Simulation summary

Crystal; Space group; System; expt.; Method; Calculated bandgap energy [eV]
ordered Zr0.5Ti0.5C(11-20) slab; R-3m, rhombohedral; slab thickness = 6.4 Å; -; r²SCAN; 0.0
Mn2Hg5(100) slab; P4/mbm, tetragonal; slab thickness = 14.6 Å; -; HSE06; 0.0
Ba2PbSrO4; Cmmm, orthorhombic; -; -; r²SCAN; 2.9
Ba2BiNbO6(010) slab; C2/m, monoclinic; slab thickness = 6.0 Å; Ba2BiNbO6 (double perovskite, R-3): band gap = 2.8 eV (film, 300 K, UV-vis-NIR absorption); HSE06; 4.3
Ca3N2(11-20) slab; P-3m1, trigonal; slab thickness = 5.8 Å; bulk Ca3N2 (α, anti-bixbyite, Ia-3): band gap = 1.55 eV; r2SCAN+rVV10; 0.8
Zr3Au; P4/mmm; -; Zr3Au (Pm-3n): band gap = 0 eV (a metal, no gap); HISS+SOC; 0.0
Ta2NbCN2(11-20) slab; P3m1, trigonal; slab thickness = 7.4 Å; -; HSE06; 0.0
YPt4Ge; -; (001) film, about 14 Å thick (on the ordered crystal's own axes); -; MVS; 0.0
ZrTa2NbN4; P-6m2; -; -; HSE06; 0.0
Li2Sn3PbCl10; P1, triclinic; -; -; HSE06; 3.4
Sc2RuZn2(101) slab; I4/mmm, tetragonal; slab thickness = 6.3 Å; -; HSE06; 0.0
ordered Mg2Si0.25Sn0.75(111) slab; Pm-3m, cubic; slab thickness = 11.5 Å; -; GW (G0W0 from r2SCAN); 0.8